In experiments on NaH (Fm-3m), the density is 1.36 g/cm³ (rock salt, X-ray density) and a = 4.89 Å (rock salt).
Task: estimate the GGA-PBEsol result for NaH (space group Fm-3m).
Answer: density 1.449 g/cm³, mean distance to the nearest neighbour 2.396 Å, lattice constant a 4.792 Å and mean distance from the H site to its 6 nearest neighbours 2.396 Å

Q: What does GFN1-xTB (tight binding) give for As4 Ga8 N1 P3 (space group R3m)?
A: The shear modulus (Hill average) is 33.34 GPa, the Young's modulus (Hill average) is 85.21 GPa, the elastic constant C11 is 113.0 GPa, the elastic constant C12 is 42.92 GPa, the elastic constant C13 is 35.46 GPa and the elastic constant C33 is 122.0 GPa.

Task: estimate the RPBE result for Ca3 Cd1 Pb1 Pt3 (space group R-3m).
Answer: density of states within about 0.2 eV of the Fermi level 0.428 states/eV per atom

In experiments on unstrained SrTiO3 (Pm-3m), the volume is 11.91 Å³/atom (diffraction).
Task: estimate the GGA-PBEsol result for tausonite (STO) (+1.5% [111] uniaxial strain).
Answer: volume 11.9 Å³/atom

Task: estimate the HSE06@PBE result for Li2TaSbO6 (space group R3) (+1% biaxial strain in the (0001) plane).
Answer: calculated smallest direct gap 5.467 eV

Task: estimate the SCAN result for Al3 As1 P2 (space group P3m1) (ε_biax = +2.4% in the (0001) plane, all other strains zero).
Answer: hole mass (harmonic mean over directions) 0.317 m_e, energy relative to the unstrained cell 15.50 meV/atom and mean in-plane stress, positive in tension 4.678 GPa

Q: What does HSE06 give for ordered Sn0.25Ge0.125Si0.625 (space group Pm)?
A: The calculated band gap is 0.86 eV.

Task: estimate the vdW-DF2 result for a nanosheet of ordered Sb2S1.5Se1.5.
Answer: electron affinity 5.52 eV

Task: estimate the GFN1-xTB (tight binding) result for Ge6 Si5 Sn1 (space group Pmm2) (-1.5% strain along the [100] axis, no transverse cell relaxation).
Answer: energy relative to the unstrained cell 2.161 meV/atom and uniaxial stress, positive in tension -1.982 GPa

Measurements on CdF2 (Fm-3m) at ambient pressure find a band gap of 7.8 eV (an indirect gap, at an unstated temperature).
Q: What does GGA-PBEsol give for fluorite CdF2 (space group Fm-3m) (at 4.5 GPa)?
A: The calculated band gap is 3.01 eV.

Task: estimate the SevenNet-l3i5 (machine-learned potential) result for W2CuPt (space group Pmm2).
Answer: volume 14.9 Å³/atom

Task: estimate the PET-OMAD-S (machine-learned potential) result for Al1 C3 W4 (space group P6_3/mmc).
Answer: bulk modulus 242 GPa

In experiments on Si0.5Ge0.5 (alloy, amorphous), the optical gap is 1.43 eV (film, hydrogenated a-Si,Ge:H, about 50 at.% Ge, magnetron sputtered, Tauc plot).
Q: What does GW (G0W0@PBE) give for SiGe (space group I-4m2)?
A: The calculated band gap is 0.94 eV.

Q: What does PET-OMAD-S (machine-learned potential) give for 4H-germanium (ε_biax = +2% in the (0001) plane, all other strains zero)?
A: The lowest optical phonon at the zone centre (negative if imaginary) is 49.70 cm⁻¹.

Task: estimate the GGA-PBE result for N8 Si1 Zr5 (space group I-4).
Answer: volume 13.6 Å³/atom

Q: What does GGA-PBE give for ordered Mg0.25Cd0.25Zn0.5O (space group P3m1)?
A: The elastic constant C13 is 85.28 GPa, the elastic constant C33 is 181.0 GPa, the elastic constant C44 is 26.79 GPa, the Poisson's ratio (Hill average) is 0.367, the longitudinal speed of sound in a polycrystal is 5.506 km/s and the transverse speed of sound in a polycrystal is 2.522 km/s.

Task: estimate the revPBE result for a sheet of MoSe2 (+1% biaxial strain in its plane).
Answer: electron affinity 4.12 eV

Task: estimate the HSE06@PBE result for ordered Sn0.25Ge0.75S0.5Se0.5 (space group Pm).
Answer: calculated smallest direct gap 1.561 eV

Measurements on unstrained LuTaO4 (P2/c) find a volume of 11.92 Å³/atom (diffraction).
Q: What does PET-OMAD-S (machine-learned potential) give for lutetium tantalate (LuTaO4) (space group P2/c) (ε_biax = +1.5% in the (001) plane)?
A: The volume is 12.7 Å³/atom.

Task: estimate the PBE+U result for Mo1 N2 O2 Pr2 (space group P-6m2) (P = 2.5 GPa).
Answer: density of states within about 0.2 eV of the Fermi level 1.185 states/eV per atom and largest spin moment on one atom 2.002 μB

Task: estimate the r²SCAN result for WC-type niobium nitride.
Answer: lowest optical phonon at the zone centre (negative if imaginary) 519.3 cm⁻¹

As measured, GeFe2O4 (Fd-3m) has a volume of 10.63 Å³/atom (diffraction).
Task: estimate the GGA-PBE result for brunogeierite (GeFe2O4) (in the ferromagnetic phase).
Answer: volume 10.9 Å³/atom

Q: What does r2SCAN+D3(BJ) give for Al1 B3 N4 (space group Imm2)?
A: The volume is 10.3 Å³/atom.

Experimentally, unstrained Zn3P2 (tetragonal, P42/nmc) has a band gap of 1.5 eV (direct).
Q: What does LDA give for α-zinc phosphide (space group P4_2/nmc) (ε_biax = -2% in the (100) plane)?
A: The calculated band gap is 0.17 eV.

Q: What does GGA-PBE give for Bi1 Li2 Nb1 O6 (space group R3) (remark: doubtful)?
A: The hole mass (harmonic mean over directions) is 2.116 m_e.

Measurements on Sn (I41/amd) find a volume of 27.05 Å³/atom (diffraction).
Task: estimate the RPBE+SOC result for Sn (space group I4/mmm).
Answer: volume 40.3 Å³/atom

Task: estimate the optB88-vdW result for Al1 N2 Y1 (space group P3m1).
Answer: bulk modulus 130 GPa

Measurements on unstrained TiO2 (anatase, I41/amd) find a smallest direct gap of 3.5 eV.
Q: What does HSE06 give for titanium dioxide (TiO2) (space group P6_222) (shear strain of +3% between the [1-100] and [11-20] directions)?
A: The calculated smallest direct gap is 5.154 eV.

Q: What does LDA give for ordered Cd0.5Hg0.5Te (space group P3m1) (P3m1 ordering, 50% unlike pairs)?
A: The calculated band gap is 0.00 eV.

In experiments on unstrained GeO2 (P42/mnm), the volume is 9.20 Å³/atom (diffraction).
Q: What does LDA give for germania (GeO2) (space group I-4m2) (ε_biax = +2% in the (100) plane)?
A: The volume is 16.6 Å³/atom.

Q: What does LDA give for WSnS4 (space group P-6m2)?
A: The volume is 18.8 Å³/atom.

Task: estimate the r²SCAN result for ordered Na2S0.5Se0.5 (space group Amm2).
Answer: calculated smallest direct gap 2.188 eV